Computed values

| formula | space group | functional | remark | result | experimental value |
|---|---|---|---|---|---|
| Ag₄HgGe₂S₇ | Cc | HSE | - | calculated least direct gap 1.73 eV | - |
| Na2Si2O5 | Pbcn | HSE | - | calculated least direct gap 6.60 eV | - |
| AgZn2BO4 | Pmn21 | HSE | - | calculated least direct gap 3.11 eV; calculated band gap with spin-orbit coupling 2.41 eV | - |
| Sc₃O₄Br | Pmmn | HSE | - | calculated least direct gap 4.17 eV; calculated band gap with spin-orbit coupling 3.62 eV | - |
| Tl₃(CO₃)F | P2₁ | HSE | - | calculated least direct gap 4.01 eV; calculated band gap with spin-orbit coupling 3.46 eV | - |
| LaY₃S₆ | P2₁/m | HSE | - | calculated least direct gap 1.88 eV | - |
| Pr₂PtO₄ | Cmce | HSE | 4f levels left out | calculated least direct gap 2.05 eV | - |
| ThTa₂O₇ | C2/m | HSE | - | calculated least direct gap 4.27 eV; calculated band gap with spin-orbit coupling 4.26 eV | - |
| kesterite AgCuZnSnSe₄ | - | HSE | - | calculated least direct gap 0.77 eV; calculated band gap with spin-orbit coupling 0.69 eV | AgCuZnSnSe4 (alloy, I-4): band gap = 1.12 eV (film) |
| Pr2VSbO8 | I-4m2 | HSE | 4f levels left out | calculated least direct gap 5.07 eV | - |
| Rb2CO3 | P21/c | HSE | - | calculated least direct gap 5.61 eV | - |
| Hg₂CdTeSe₂ | Imm2 | HSE | - | calculated least direct gap 0.28 eV; calculated band gap with spin-orbit coupling 0.11 eV | - |
| Cs₃IO₅ | Cmcm | r²SCAN | - | calculated least direct gap 2.80 eV | - |
| calcium strontium orthosilicate (SrCaSiO₄) | Pnma | HSE | - | calculated least direct gap 5.83 eV | - |
| BiAsS₃ | Pnma | HSE | - | calculated least direct gap 1.18 eV | - |
| In₆MoO₁₂ | R-3 | HSE | - | calculated least direct gap 3.72 eV; calculated band gap with spin-orbit coupling 3.66 eV | - |
| LuSc₂N₃ | P-3m1 | HSE | - | calculated least direct gap 1.80 eV; calculated band gap with spin-orbit coupling 0.82 eV | - |
| InGaBr₃ | P2₁/c | HSE | - | calculated least direct gap 3.70 eV | - |
| AlGeSe₃ | P-31m | HSE | - | calculated least direct gap 2.53 eV | - |
| MgInGaS₄ | I-4 | HSE | - | calculated least direct gap 3.35 eV | - |
| Ba₂CuScO₄ | P4/mmm | HSE | - | calculated least direct gap 3.53 eV | - |
| LiCuAl₂Te₄ | I-4 | HSE | - | calculated least direct gap 2.55 eV | - |
| rocksalt zinc(II) oxide | Fm-3m | HSE | - | calculated least direct gap 3.92 eV; density 6.92 g/cm³; energy above competing phases 132 meV/atom | density = 6.91 g/cm³ (rock salt); ZnO (P63mc): band gap = 3.2 eV (300 K) |
| calcium tantalum oxynitride (CaTaO₂N) | Pnma | HSE | - | calculated least direct gap 1.85 eV; density 7.30 g/cm³; energy above competing phases 63 meV/atom | optical gap = 2.4 eV (perovskite, powder, 298 K, diffuse reflectance onset) |